Simulation summary

[r²SCAN+SOC] PtSe2 (space group #58): volume = 21 Å³ per atom; vs experimental value: PtSe2 (P-3m1): volume = 20.18 Å³/atom (diffraction)
[AM05] HfTa2N (space group #36): density of states within about 0.2 eV of the Fermi level = 0.592 states/eV per atom